Relaxed structures from a DFT study of interstitial C in PbSe (Fm-3m)

They can include metastable forms and reference structures, such as a clean host or a free molecule. Learned potentials proposed many of the starting structures, and made any amorphous part.

A periodic cell (CPb27Se27, charge +2), relaxed in DD-RSH-CAM:
55
Lattice="9.2109 0 -9.2109 0 9.2109 -9.2109 9.2109 9.2109 0" pbc="T T T"
Pb 12.296 12.273 -18.395
Se 8.962 9.357 -15.582
Pb 18.385 15.375 -15.378
Pb 12.165 9.171 -15.283
Se 12.227 12.241 -15.299
Pb 15.175 12.354 -15.299
Pb 12.343 15.251 -15.289
Se 15.338 15.375 -15.33
Pb 9.274 9.177 -12.382
Se 9.25 6.059 -12.284
Se 6.22 9.18 -12.263
Se 9.256 12.24 -12.325
Pb 6.16 12.271 -12.256
Se 15.397 12.264 -12.283
Pb 6.174 6.081 -12.213
Se 12.369 9.158 -12.185
Pb 12.351 12.241 -12.203
Pb 9.263 15.253 -12.21
Se 12.321 15.301 -12.232
Pb 3.228 9.161 -12.116
Se 9.385 9.184 -9.528
Pb 9.253 12.357 -9.378
Pb 9.261 6.174 -9.299
Pb 6.051 9.199 -9.292
Pb 6.149 3.071 -9.193
Se 9.204 3.108 -9.209
Pb 3.126 6.082 -9.168
Se 12.286 6.107 -9.156
Se 6.155 6.168 -9.185
Pb 12.31 9.158 -9.189
Se 15.37 9.204 -9.184
Se 6.146 12.289 -9.194
Se 12.27 12.264 -9.157
Pb 6.133 15.328 -9.207
Se 9.222 15.379 -9.216
Se 3.078 9.184 -9.124
Pb 8.461 9.835 -6.874
Pb 9.123 3.028 -6.221
Pb 15.282 9.239 -6.155
Se 6.134 3.109 -6.134
Se 3.059 6.053 -6.091
Pb 6.043 6.17 -6.079
Pb 12.227 12.263 -6.081
Se 9.253 12.499 -6.098
Se 9.309 6.8 -6.03
Se 11.75 9.052 -5.978
Se 5.805 9.176 -5.958
C 9.864 8.618 -5.479
Se 9.364 9.052 -3.59
Se 6.185 6.105 -3.053
Pb 9.263 12.269 -3.12
Se 3.101 3.03 -3.029
Pb 3.141 6.08 -2.99
Pb 6.156 9.158 -3.032
Pb 9.186 9.241 -0.054

A periodic cell (CPb27Se27, charge +1, net moment 1 μB), relaxed in DD-RSH-CAM with forces of up to 0.15 eV/Å left:
55
Lattice="9.2109 0 -9.2109 0 9.2109 -9.2109 9.2109 9.2109 0" pbc="T T T"
C 12.847 11.63 -15.954
Pb 18.319 15.351 -15.406
Pb 15.354 18.394 -15.368
Se 9.331 9.305 -15.344
Se 15.304 15.324 -15.316
Se 11.895 12.759 -14.922
Se 9.267 6.166 -12.256
Pb 12.245 6.165 -12.291
Se 6.187 9.214 -12.256
Pb 9.193 9.229 -12.335
Se 12.34 9.289 -12.328
Pb 18.394 12.291 -12.315
Pb 15.302 15.322 -12.329
Se 9.248 12.301 -12.232
Se 15.362 12.271 -12.247
Se 12.32 15.391 -12.221
Pb 12.308 12.284 -11.987
Pb 9.169 6.102 -9.265
Pb 6.148 9.138 -9.286
Pb 12.24 9.162 -9.301
Pb 9.165 12.258 -9.259
Pb 12.226 15.327 -9.262
Se 9.272 3.05 -9.157
Se 6.182 6.106 -9.163
Se 3.115 9.135 -9.218
Se 9.261 9.207 -9.189
Se 15.373 9.191 -9.155
Pb 3.087 12.147 -9.187
Se 6.197 12.249 -9.193
Pb 15.339 12.234 -9.245
Se 9.251 15.344 -9.168
Se 12.329 6.07 -9.105
Se 12.325 12.236 -9.061
Pb 3.087 9.263 -6.262
Pb 8.943 3.076 -6.213
Pb 6.1 6.118 -6.178
Pb 12.246 6.469 -6.223
Pb 9.143 9.217 -6.189
Pb 6.067 12.151 -6.236
Se 6.035 3.066 -6.093
Pb 2.97 3.195 -6.06
Se 9.229 6.213 -6.107
Se 3.078 6.251 -6.072
Se 6.193 9.164 -6.103
Se 12.341 9.378 -6.142
Se 9.196 12.326 -6.103
Pb 6.131 3.061 -3.081
Pb 9.171 6.123 -3.127
Pb 6.139 9.186 -3.091
Se 9.273 9.243 -3.054
Pb 12.256 9.221 -3.076
Se 3.102 3.097 -3.021
Se 6.176 6.141 -3.027
Pb 9.151 9.174 -0.066
Pb 6.105 6.099 -0.049

A periodic cell (CPb27Se27, net moment 2 μB), relaxed in DD-RSH-CAM:
55
Lattice="9.2109 0 -9.2109 0 9.2109 -9.2109 9.2109 9.2109 0" pbc="T T T"
C 12.895 11.681 -16.002
Pb 18.347 15.365 -15.391
Se 9.263 9.283 -15.324
Se 15.33 15.327 -15.329
Se 11.868 12.742 -14.915
Pb 12.229 6.156 -12.32
Se 6.185 9.198 -12.266
Pb 9.186 9.225 -12.335
Se 15.352 12.265 -12.268
Pb 15.285 15.319 -12.347
Se 9.249 6.164 -12.233
Se 12.333 9.247 -12.25
Se 9.22 12.298 -12.208
Se 12.313 15.387 -12.195
Pb 12.286 12.265 -12.023
Pb 9.183 6.108 -9.251
Pb 6.145 9.139 -9.296
Pb 12.255 9.177 -9.27
Pb 15.35 12.239 -9.262
Se 6.2 6.109 -9.18
Se 3.13 9.118 -9.214
Se 9.274 9.199 -9.171
Se 15.397 9.188 -9.178
Pb 3.129 12.17 -9.161
Se 6.228 12.252 -9.229
Pb 9.195 12.263 -9.239
Pb 12.235 15.33 -9.231
Se 9.262 15.354 -9.153
Se 9.286 3.055 -9.138
Se 12.344 6.086 -9.125
Se 12.342 12.239 -9.069
Pb 3.092 9.334 -6.262
Pb 6.047 12.17 -6.274
Pb 8.961 3.067 -6.196
Pb 6.067 6.126 -6.193
Pb 12.243 6.422 -6.218
Pb 9.162 9.233 -6.182
Pb 15.324 9.189 -6.188
Se 6.034 3.061 -6.11
Pb 2.969 3.182 -6.067
Se 3.086 6.221 -6.07
Se 9.213 6.222 -6.089
Se 6.2 9.154 -6.114
Se 12.33 9.359 -6.104
Se 9.182 12.335 -6.087
Pb 6.107 3.054 -3.103
Pb 9.171 6.125 -3.122
Pb 6.113 9.182 -3.112
Pb 12.239 9.227 -3.098
Pb 9.179 12.289 -3.11
Se 3.096 3.095 -3.022
Se 6.175 6.137 -3.04
Se 9.254 9.234 -3.031
Pb 6.113 6.113 -0.062
Pb 9.166 9.183 -0.049

A periodic cell (CPb27Se27, charge -1, net moment 1 μB), relaxed in DD-RSH-CAM:
55
Lattice="9.2109 0 -9.2109 0 9.2109 -9.2109 9.2109 9.2109 0" pbc="T T T"
Pb 12.341 12.428 -18.312
C 12.866 12.894 -16.022
Pb 15.166 12.434 -15.502
Pb 12.308 15.147 -15.508
Se 15.453 15.433 -15.355
Se 9.201 9.122 -15.273
Se 11.842 11.804 -14.901
Pb 15.263 9.242 -12.365
Se 6.163 9.224 -12.255
Pb 9.163 9.202 -12.32
Se 15.331 12.317 -12.272
Se 12.321 15.323 -12.266
Pb 15.311 15.353 -12.347
Se 9.233 6.129 -12.225
Se 12.29 9.177 -12.174
Se 9.196 12.262 -12.179
Pb 12.267 12.272 -12.038
Se 12.394 6.261 -9.257
Pb 6.109 9.25 -9.265
Pb 15.353 12.315 -9.259
Se 6.275 12.359 -9.269
Pb 12.272 15.365 -9.267
Pb 9.206 0.034 -9.225
Pb 9.191 6.136 -9.245
Se 6.22 6.203 -9.206
Pb 12.251 9.238 -9.219
Se 15.439 9.261 -9.202
Pb 9.201 12.286 -9.206
Se 9.296 15.39 -9.173
Se 9.308 3.106 -9.101
Se 9.273 9.222 -9.138
Se 3.145 9.264 -9.114
Se 12.377 12.321 -9.071
Pb 8.975 3.043 -6.155
Pb 6.123 6.146 -6.198
Pb 3.039 8.941 -6.222
Pb 9.139 9.19 -6.168
Pb 15.265 9.23 -6.206
Pb 9.175 15.297 -6.179
Se 6.019 3.062 -6.13
Se 3.148 6.014 -6.126
Se 9.278 6.071 -6.103
Se 12.283 9.121 -6.054
Se 6.114 9.207 -6.124
Se 9.195 12.236 -6.055
Pb 12.186 12.161 -6.059
Se 3.054 3.067 -3.054
Pb 6.061 3.074 -3.12
Pb 3.019 6.093 -3.111
Pb 9.183 6.101 -3.127
Se 6.179 6.174 -3.072
Pb 12.219 9.184 -3.112
Pb 9.172 12.256 -3.111
Se 9.232 9.191 -3.004
Pb 6.168 6.199 -0.096

A periodic cell (CPb27Se27, charge -2), relaxed in DD-RSH-CAM:
55
Lattice="9.2109 0 -9.2109 0 9.2109 -9.2109 9.2109 9.2109 0" pbc="T T T"
Pb 12.387 12.387 -18.277
C 12.891 12.869 -16.047
Pb 15.131 12.399 -15.546
Pb 12.316 15.061 -15.518
Se 15.443 15.454 -15.379
Se 9.199 9.11 -15.253
Se 11.807 11.808 -14.894
Pb 15.253 9.244 -12.377
Pb 15.287 15.349 -12.373
Se 6.155 9.22 -12.267
Pb 9.164 9.2 -12.312
Se 15.324 12.316 -12.289
Se 9.211 6.141 -12.201
Se 12.28 9.174 -12.163
Se 9.182 12.264 -12.16
Se 12.314 15.349 -12.211
Pb 12.253 12.28 -12.062
Se 12.419 6.284 -9.257
Pb 6.118 9.243 -9.273
Pb 15.366 12.307 -9.273
Se 6.312 12.367 -9.311
Pb 9.226 0.039 -9.201
Pb 9.211 6.128 -9.226
Se 6.247 6.212 -9.237
Pb 12.261 9.237 -9.194
Se 15.46 9.258 -9.225
Pb 9.234 12.287 -9.188
Se 9.309 15.403 -9.158
Pb 12.286 15.358 -9.242
Se 9.318 3.109 -9.08
Se 3.158 9.246 -9.131
Se 9.282 9.214 -9.124
Se 12.389 12.333 -9.082
Se 6.008 3.082 -6.151
Pb 6.107 6.139 -6.224
Pb 3.054 8.977 -6.209
Pb 15.252 9.224 -6.209
Pb 9.183 15.291 -6.176
Pb 8.971 3.051 -6.146
Se 3.111 6.042 -6.091
Se 9.194 6.092 -6.085
Se 6.145 9.197 -6.136
Pb 9.164 9.179 -6.15
Se 12.299 9.155 -6.051
Pb 12.186 12.171 -6.065
Se 9.186 12.225 -6.041
Se 3.048 3.062 -3.058
Pb 6.035 3.075 -3.145
Pb 3.007 6.085 -3.114
Pb 9.175 6.1 -3.128
Se 6.17 6.184 -3.087
Pb 12.213 9.19 -3.126
Pb 9.166 12.258 -3.113
Se 9.217 9.192 -2.982
Pb 6.169 6.205 -0.105

A periodic cell (CPb27Se27), relaxed in DD-RSH-CAM:
55
Lattice="9.2109 0 -9.2109 0 9.2109 -9.2109 9.2109 9.2109 0" pbc="T T T"
C 12.839 11.62 -15.992
Pb 18.323 15.335 -15.397
Pb 15.363 18.387 -15.373
Se 9.329 9.313 -15.337
Se 15.308 15.359 -15.329
Se 11.901 12.766 -14.9
Pb 12.234 6.153 -12.307
Se 6.18 9.207 -12.265
Pb 9.195 9.234 -12.333
Se 12.331 9.294 -12.331
Pb 18.382 12.29 -12.308
Pb 15.278 15.309 -12.341
Se 9.25 6.177 -12.247
Se 9.203 12.318 -12.203
Se 15.333 12.27 -12.241
Se 12.298 15.412 -12.22
Pb 12.284 12.281 -12.003
Pb 9.184 6.093 -9.251
Se 3.155 9.118 -9.265
Pb 6.164 9.131 -9.28
Pb 12.258 9.162 -9.288
Se 6.197 6.106 -9.186
Se 9.282 9.202 -9.19
Se 15.4 9.175 -9.18
Se 6.23 12.233 -9.224
Pb 15.331 12.227 -9.23
Pb 9.171 12.254 -9.228
Se 9.257 15.349 -9.163
Pb 12.236 15.306 -9.246
Se 9.292 3.056 -9.134
Se 12.333 6.093 -9.115
Pb 3.099 12.094 -9.126
Se 12.352 12.254 -9.058
Pb 3.079 9.332 -6.266
Pb 5.978 12.1 -6.256
Pb 8.982 3.09 -6.178
Pb 6.077 6.101 -6.185
Pb 12.243 6.446 -6.219
Pb 9.163 9.232 -6.183
Se 12.387 9.375 -6.177
Se 6.035 3.089 -6.097
Se 9.229 6.236 -6.096
Se 3.091 6.261 -6.092
Se 6.243 9.147 -6.127
Se 9.193 12.329 -6.076
Pb 2.959 3.185 -6.034
Pb 6.1 3.055 -3.099
Pb 9.162 6.129 -3.117
Pb 6.134 9.195 -3.104
Pb 12.255 9.225 -3.084
Se 3.056 3.097 -3.039
Se 6.163 6.147 -3.034
Se 9.249 9.25 -3.038
Pb 9.174 9.188 -0.054
Pb 6.103 6.086 -0.043
